LaRbO2 (No. 166), at 7.5 GPa | DFT-PBEsol | average volume per atom 17.7 Å³/atom [expt.: LaRbO2 (R-3m) at ambient pressure: volume 19.82 Å³/atom (diffraction)]
AlBP2 (No. 115) | PET-OMat-S (machine-learned potential) | lowest ω_opt(Γ) (< 0 if imaginary) 203.9 1/cm
AlAg2Sc (No. 225) | DFT-PBEsol | a-axis length 6.512 angstrom | calculated density 6.920 g/cm³ | avg. NN distance r_NN 2.820 angstrom [expt.: a = 6.564 Å]
Zn2SSe (No. 156), -0.5% biaxial strain in the (0001) plane | PBE+D3(BJ) | strain energy E_s 0.617 meV per atom | average in-plane normal stress (+ tensile, − compressive) -0.710 GPa
AlB2N3 (I-4m2), +0.8% biaxial strain in the (001) plane | revPBE | strain energy E_s 1.612 meV per atom | average in-plane normal stress (+ tensile, − compressive) 4.551 GPa
IrO2 (P42/mnm), at 3 GPa | DFT-PBEsol | a-axis length 4.453 angstrom | c-axis length 3.149 angstrom | calculated density 11.93 g/cm³ | avg. NN distance r_NN 1.946 angstrom | distance from oxygen to the closest atom in its first coordination shell 1.946 angstrom | d_max from O to its first coordination shell 1.981 angstrom [expt.: IrO2 (rutile, P42/mnm) at ambient pressure: a = 4.49, c = 3.14 Å; IrO2 (tetragonal, P42/mnm) at ambient pressure: density 11.66 g/cm³]
Ag3CuI4 (No. 215) | vdW-DF | aggregate shear-wave velocity V_S 0.921 km/s | Debye characteristic temperature from elastic data 92.93 K
HgLiN (No. 216) | DFT-PBEsol (remark: doubtful: the cell is unstable against strain in DFT) | C11 164.3 GPa | C12 54.67 GPa | C44 -70.46 GPa
titanium monosilicide (No. 225) | DFT-PBEsol | electronic DOS in a window of about ±0.2 eV centered on the Fermi energy 0.300 states/eV per atom | mean Fermi velocity ⟨v_F⟩ 3.494 10⁵ m/s
TaNb2C3 (P-3m1) | DFT-PBEsol | electronic DOS in a window of about ±0.2 eV centered on the Fermi energy 0.318 states/eV per atom | arithmetic mean of the Voigt and Reuss shear moduli 218.2 GPa | VRH Young's modulus 535.8 GPa | C11 604.7 GPa | C12 169.4 GPa | C13 210.9 GPa
L12 scandium trialuminide (No. 221), at 10 GPa | DFT-PBEsol | electronic DOS in a window of about ±0.2 eV centered on the Fermi energy 0.281 states/eV per atom | mean Fermi velocity ⟨v_F⟩ 8.053 10⁵ m/s | ħω_p (directional average) 5.986 eV | ρ × λ (directional average) 12.46 10⁻¹⁶ Ω m²
Al2BAs3 (P3m1), +1.2% shear strain between [1-100] and [0001] | GW (G₀W₀@PBE) | computed energy band gap 1.04 eV
fcc lithium | DFT-PBEsol | bulk modulus 14 GPa [expt.: Li (phase not stated): bulk modulus 11.6 GPa (measurement temperature between 1 and 300 K)]
MoWTaP3 (No. 174) | PET-OMAD-S (machine-learned potential) (remark: without LO-TO splitting) | highest-frequency Γ mode without LO–TO splitting 403 1/cm
silicon carbide (No. 65), +4.5% shear strain between [010] and [100] | PBE+D3(BJ) | bulk modulus 116 GPa [expt.: unstrained SiC (phase not stated): bulk modulus 220 GPa (approximate)]
ZrSiC2 (No. 156), -4.5% biaxial strain in the (0001) plane | PBE0 (remark: doubtful: the step to a band edge, which was taken from another method's bands, may not hold here) | computed energy band gap 1.25 eV
Al4CuRu (No. 97) | DFT (r2SCAN) | electronic DOS in a window of about ±0.2 eV centered on the Fermi energy 0.459 states/eV per atom | ħω_p (directional average) 5.921 eV | unscreened plasma energy in the basal plane 6.579 eV | intraband plasma energy for polarisation parallel to the c axis 4.312 eV | ρ × λ (directional average) 9.664 10⁻¹⁶ Ω m² | ρλ figure of merit for basal-plane transport 7.897 10⁻¹⁶ Ω m²
MoRu (No. 166) | DFT-PBE | average volume per atom 14.8 Å³/atom
Si2N2O (Cmc21), +3% uniaxial strain along [010] | DFT-PBEsol | a-axis length 8.860 angstrom | b-axis lattice constant 5.687 angstrom | c-axis length 4.853 angstrom | calculated density 2.721 g/cm³ | avg. NN distance r_NN 1.671 angstrom | distance from silicon to the closest atom in its first coordination shell 1.632 angstrom [expt.: Si2N2O (Cmc21): a = 8.872, b = 5.492, c = 4.849 Å (diffraction, on the paper's own axes); unstrained Si2N2O (sinoite, Cmc21): density 2.84 g/cm³ (calculated density)]
anti-NiAs-type niobium nitride, +2% biaxial strain in the (0001) plane | DFT (r2SCAN) | ρ_ph(300 K) in the ab plane 20.79 uOhm cm | c-axis electron-phonon resistivity at 300 K 16.19 uOhm cm | electron-phonon coupling parameter 0.213 | electronic MFP λ_e (T = 300 K) 13.32 nm [expt.: unstrained NbN (fcc, Fm-3m): resistivity 78 μΩ cm; unstrained NbN (phase not stated): electron–phonon coupling constant 0.95 (femtosecond pump-probe reflectivity)]
zinc oxide | DFT (LDA) | computed energy band gap 1.04 eV [expt.: band gap 3.4 eV]
hexagonal rhenium diboride (No. 194), +1% uniaxial strain along [0001], other dimensions held | DFT (r2SCAN) | ρ_ph(300 K) in the ab plane 13.32 uOhm cm | c-axis electron-phonon resistivity at 300 K 3.155 uOhm cm | electron-phonon coupling parameter 0.238 | electronic MFP λ_e (T = 300 K) 16.67 nm
zinc-blende ZnSe (F-43m), +2% biaxial strain in the (001) plane | GW (G₀W₀@PBE) | computed minimum direct energy gap 2.196 eV [expt.: unstrained ZnSe (cubic, F-43m): band gap 2.6 eV]
BaLi (Pm-3m) | BLYP | electronic DOS in a window of about ±0.2 eV centered on the Fermi energy 1.180 states/eV per atom | mean Fermi velocity ⟨v_F⟩ 4.503 10⁵ m/s | ħω_p (directional average) 4.158 eV | ρ × λ (directional average) 13.43 10⁻¹⁶ Ω m²